| formula | symmetry | case | theory | remark | result | lab value |
|---|---|---|---|---|---|---|
| CdS | F-43m | on the lattice of CdSe | GW (G0W0@PBE) | - | computed E_g^dir 1.360 eV | unstrained CdS (cubic, F-43m): band gap = 2.41 eV |
| tetragonal CdCuO2 | No. 123 | - | DFT-r2SCAN | - | density of states N(E) averaged over approximately E_F ± 0.2 eV 0.176 states/eV per atom; ⟨v_F⟩ 6.555 10⁵ m/s | - |
| MnCo2TiO6 | R3 | - | DFT-PBE | - | total magnetic moment per atom 0.30 Bohr magnetons per atom | - |
| tetragonal Fe5Co3Pt2 | No. 123 | - | DFT-r2SCAN | - | total magnetic moment per atom 2.07 Bohr magnetons per atom | - |
| cubic NiFe | No. 221 | - | DFT-PBE | - | mass per unit volume 8.206 g cm⁻³; average distance from each atom to its closest neighbor 2.469 Å; unit cell dimension a 2.851 Å; shortest interatomic distance involving Ni 2.469 Å | NiFe (tetrataenite, P4/mmm): density = 8.28 g/cm³ |
| orthorhombic Al4PAsSb2 | No. 40 | - | DFT-PBE | doubtful | effective mass of electrons 0.30 m0 | - |
| orthorhombic RhCu3 | No. 65 | -0.75% biaxial strain in the (001) plane | PET-OMAD-S (machine-learned potential) | without LO-TO splitting | highest optical phonon frequency at Γ 280 cm^-1 | - |
| monoclinic IrCo2Pt | No. 12 | +2% biaxial strain in the (001) plane | DFT-PBEsol | - | cell volume per atom 13.1 Å3/atom | - |
| tetragonal YBiSbO4Br | No. 139 | +1.5% biaxial strain in the (001) plane, other dimensions held | DFT-PBEsol | - | average distance from each atom to its closest neighbor 2.340 Å; shortest Y–neighbor distance in the first coordination shell 2.373 Å; maximum first-shell bond length around yttrium 2.373 Å | - |
| rock-salt hafnium mononitride | - | - | DFT-PBE | - | cell volume per atom 11.5 Å3/atom | volume = 11.53 Å³/atom (diffraction) |
| cubic Ni2CuSn | No. 225 | - | PBEsol+SOC | - | density of states N(E) averaged over approximately E_F ± 0.2 eV 0.573 states/eV per atom; ⟨v_F⟩ 5.959 10⁵ m/s | - |
| Sn4SSeTe2 | - | two-dimensional structure, on the lattice of Ge4SSeTe2 | rev-vdW-DF2 | doubtful | WF 3.98 eV | - |
| rhombohedral MgZnO2 | No. 166 | - | DFT-PBE | - | effective mass of electrons 0.26 m0 | - |
| tetragonal KAlNb2O6 | No. 123 | - | DFT-r2SCAN | - | density of states N(E) averaged over approximately E_F ± 0.2 eV 0.181 states/eV per atom | - |
| orthorhombic Ti8BiO7 | No. 65 | -1.2% biaxial strain in the (001) plane | DFT-PBE | - | density of states N(E) averaged over approximately E_F ± 0.4 eV 0.545 states/eV per atom; near-E_F spin polarization 8.25 %; highest spin magnetic moment among all atomic sites 0.149 Bohr magnetons; strain energy 3.752 meV per atom; average in-plane stress (tensile positive) -3.942 GPa | - |
| L12 Fe3Ni | - | - | DFT-PBE | - | total magnetic moment per atom 2.07 Bohr magnetons per atom | - |
| B2 AlRu | No. 221 | - | DFT (LDA) | - | cell volume per atom 12.9 Å3/atom | volume = 13.39 Å³/atom (diffraction) |
| monoclinic Zr3Ge3N8 | No. 5 | - | DFT-r2SCAN | - | cell volume per atom 12.8 Å3/atom | - |
| rhombohedral trinickel diselenide | - | -0.5% biaxial strain in the (0001) plane | revPBE | - | density of states N(E) averaged over approximately E_F ± 0.2 eV 0.406 states/eV per atom | - |
| tetragonal HfZrTi2O8 | No. 115 | -2.4% biaxial strain in the (110) plane | PET-OMAD-S (machine-learned potential) | - | strain energy 8.874 meV per atom; average in-plane stress (tensile positive) -4.684 GPa | - |
| Ge2As2Te5 | P-3m1 | +1.5% biaxial strain in the (0001) plane | rev-vdW-DF2 | - | lattice strain Δd/d_0 of the (0001) planes -1.677 % | - |
| monoclinic Zn3GeO4 | No. 8 | - | DFT-PBEsol | - | cell volume per atom 12.7 Å3/atom | - |
| In3Ga2Sb4As | R3m | - | DFT (LDA) | - | formation energy -0.09 eV/atom | - |
| Ta4MoS10 | - | two-dimensional structure, +3.2% biaxial strain in its plane | DFT-PBE | - | average distance from each atom to its closest neighbor 2.484 Å; geometric thickness (center to center of the outermost atoms) 3.099 Å; shortest S–neighbor distance in the first coordination shell 2.451 Å; maximum first-shell bond length around sulfur 2.531 Å | - |
| β-Ti3Au | No. 223 | - | LAK | doubtful: the average over energy may be far from the value at the Fermi level itself, and can even change the other way | density of states N(E) averaged over approximately E_F ± 0.2 eV 0.938 states/eV per atom | - |
| tetragonal RuCoSnAl | No. 99 | - | MACE-MPA-0 (machine-learned potential) | - | G_VRH 81.00 GPa; isotropic Young's modulus in the Voigt–Reuss–Hill (VRH) scheme 210.2 GPa; single-crystal elastic constant C11 279.6 GPa; single-crystal elastic constant C12 123.7 GPa; single-crystal elastic constant C13 122.0 GPa; single-crystal elastic constant C33 264.8 GPa | - |
| orthorhombic TaW2 | No. 69 | +2.4% biaxial strain in the (001) plane, other dimensions held | DFT-PBE | - | density of states N(E) averaged over approximately E_F ± 0.2 eV 0.498 states/eV per atom; ⟨v_F⟩ 6.871 10⁵ m/s; strain energy 33.21 meV per atom; average in-plane stress (tensile positive) 12.43 GPa | - |
| trigonal WMo3N4 | No. 164 | +1% biaxial strain in the (0001) plane | PET-OMAD-S (machine-learned potential) | - | cell volume per atom 10.0 Å3/atom | - |
| tetragonal ZnCdTe2 | No. 123 | - | DFT-r2SCAN | - | unit cell dimension a 4.191 Å; unit-cell edge length c 5.941 Å; mass per unit volume 6.889 g cm⁻³; average distance from each atom to its closest neighbor 2.964 Å | - |
| trigonal InGa2As2Sb | No. 156 | - | PBE+D3(BJ) | - | cell volume per atom 27.4 Å3/atom | - |
| tetragonal Sr2ZrTiO6 | No. 87 | - | DFT-PBEsol | - | formation energy -3.33 eV/atom | - |
| cubic ruthenium metal (Ru) | No. 225 | - | DFT-r2SCAN | - | single-crystal elastic constant C44 252.8 GPa; Poisson's ratio from the Hill-averaged bulk and shear moduli 0.260; aggregate compressional wave velocity V_P 6.891 km s⁻¹; S-wave velocity of the polycrystalline material 3.922 km s⁻¹; θ_D from the mean sound velocity 544.3 K | Ru (A3, P63/mmc): Debye temperature = 580 K; Ru (P63/mmc): longitudinal speed of sound = 6530 m/s, or 6.53 km/s, transverse speed of sound = 3668 m/s, or 3.668 km/s (polycrystal, 293 K); Ru (hcp, P63/mmc): Poisson's ratio = 0.25 (298 K, annealed) |